DFT results

| compound | symmetry | case | measured | theory | remark | result |
|---|---|---|---|---|---|---|
| triclinic NbRbI₂Cl₄ | P1̄ | - | - | DFT-r2SCAN | doubtful | effective mass of electrons 2.03 m_0 |
| TaMoNiAl | F-43m | (110) surface, 6.5 Å film | - | HISS | - | density of electronic states g(E) within roughly 0.2 eV on either side of the Fermi level 0.413 states/eV per atom |
| Ba8IrO2 | P-1 | - | - | r2SCAN+D3(BJ)-ATM | - | density of electronic states g(E) within roughly 0.4 eV on either side of the Fermi level 0.841 states/eV per atom |
| triclinic Ir₂IBr₅ | P1 | - | - | rev-vdW-DF2 | - | effective mass of electrons 0.98 m_0 |
| cubic Pd₃Sb₂S₂ | I2₁3 | neutral Pd_Sb center, 28 atoms per supercell, pure elements as reference | - | MS1 | doubtful: it includes the strain energy of another functional's geometry | E_form 1.20 eV |
| (101) tetragonal MoV₈ surface | I4/mmm | 5.6 Å thin film | - | N12 | doubtful: it includes the strain energy of another functional's geometry | surface energy γ 2.98 J/m^2 |
| BaCuBiTe3 | P21/m | - | - | DFT-PBEsol | - | atomic volume 32.5 Å³/atom |
| AlInSc | - | (112̄0) surface slab, ~14 Å thick, outermost Al replaced by Mg | - | N12 | - | theoretical band gap 0.00 eV |
| monoclinic Bi₂CdS₄ | C2/m | - | - | HSEsol | - | theoretical band gap 1.97 eV |
| SrPdP | P63/mmc | (11-20) surface, 10.2 Å film | - | BLYP | - | density of electronic states g(E) within roughly 0.2 eV on either side of the Fermi level 0.722 states/eV per atom |
| purple plague (Al₂Au) | Fm3̄m | - | - | vdW-DF-C09 | - | density of electronic states g(E) within roughly 0.4 eV on either side of the Fermi level 0.292 states/eV per atom |
| Co2AlSi2 | P-3m1 | Au substituting for Al, 1 in 6 | - | DFT-HSE06 | - | density of electronic states g(E) within roughly 0.4 eV on either side of the Fermi level 0.242 states/eV per atom |
| monoclinic Zn₃Cd₂S₂Te₃ | Cm | Ga_Cd center (next to 4 Te), site fraction 1/6 | - | DFT-r2SCAN | - | unit-cell edge length a 7.326 Å; lattice constant b 4.230 Å; lattice parameter c 17.69 Å; mean distance between the dopant and its 4 nearest neighbours 2.703 Å; relative variation of the volume per atom -0.404 % |
| Sr6Te5Se | C2/m | - | - | MACE-MPA-0 (machine-learned potential) | - | atomic volume 36.8 Å³/atom |
| L12 TiCo3 | Pm-3m | - | volume = 11.38 Å³/atom (diffraction) | DFT-r2SCAN | doubtful | atomic volume 11.5 Å³/atom |
| MnCo2Ga8 | Cmmm | (110) surface, 19.2 Å film | - | DFT-r2SCAN | - | theoretical band gap 0.00 eV |
| tetragonal NiCoMg₆O₈ | P4/mmm | neutral Vac_Mg center (site 3 of 3), 32 atoms per supercell, pure elements as reference | - | DFT-PBEsol | doubtful | E_form 4.76 eV |
| cubic Cr₂Hf | Fd3̄m | - | - | WC | - | density of electronic states g(E) within roughly 0.4 eV on either side of the Fermi level 0.736 states/eV per atom |
| trigonal Zn₆CuZr₂ | P3̄m1 | - | - | DFT-HSE06 | - | density of electronic states g(E) within roughly 0.2 eV on either side of the Fermi level 0.435 states/eV per atom |
| (110) cubic PbSe₂ surface | Pa3̄ | 7.6 Å thin film | - | DFT-HSE06 | - | theoretical band gap 0.00 eV |
| Ir₈V | - | (110) surface slab, around 11 Å thick, {100} surface in the parent cubic setting, substitutional Co on the outermost Ir sites | - | DFT-HSE06 | - | magnetic moment 0.87 μB per atom |
| (010) monoclinic Pt₄Ca₃Si₂ surface | C2/m | 8.5 Å thin film | - | r2SCAN+SOC | - | WF 3.63 eV |
| ZrNiCuAl | P-6m2 | Hf substituting for Zr (8-fold site), 1 in 8 | - | DFT-r2SCAN | - | density of electronic states g(E) within roughly 0.4 eV on either side of the Fermi level 0.518 states/eV per atom |
| Al5P2Sb3 | Imm2 | neutral Sb-on-Al antisite (next to 1 P and 3 Sb), 30-atom cell, from the pure elements | - | DFT-r2SCAN | - | E_form 2.35 eV |
| (010) monoclinic GaIn₂ScN₄ surface | Cm | 6.4 Å thin film | - | DFT-PBEsol | - | electron affinity 4.32 eV |
| rhombohedral Mo₅WN₆ | R32 | neutral Vac_Mo center (site 3 of 3), 48-atom supercell | - | DFT-r2SCAN | - | density of electronic states g(E) within roughly 0.4 eV on either side of the Fermi level 0.490 states/eV per atom |
| (100) tetragonal CuAgBaSb₂ surface | P4/nmm | 7.1 Å thin film | - | HISS | - | WF 4.25 eV |
| orthorhombic Hg₂AgPd₄ | Immm | - | - | DFT-r2SCAN | - | density of electronic states g(E) within roughly 0.4 eV on either side of the Fermi level 0.314 states/eV per atom; G_H 38.88 GPa; E_VRH 106.7 GPa; ΔH_mix relative to Pd₄Ag₃ (Immm) and Pd₄Hg₃ (Immm) -22.64 meV per atom; Hill-averaged Poisson ratio 0.371; polycrystalline longitudinal sound velocity 3.782 km/s |
| HoNi2Ge2 | I4/mmm | - | - | DFT-r2SCAN | not the ground state; doubtful: the cell isn't fully relaxed | magnetic moment 0.76 μB per atom |
| zinc-blende InP | F4̄3m | Be_In center, site fraction 1/16 | - | PET-OMat-S (machine-learned potential) | - | substitution energy 0.37 eV |
| Hf2TiMo3N6 | P1 | neutral Hf vacancy (site 2 of 2), 36-atom cell | - | optPBE-vdW | - | density of electronic states g(E) within roughly 0.4 eV on either side of the Fermi level 0.381 states/eV per atom |
| tetragonal ZnMg₂O₃ | P4₂/mmc | Hg_Zn center, site fraction 1/8 | - | DFT-HSE06 | doubtful: it includes the strain energy of another functional's geometry | substitution energy 3.01 eV |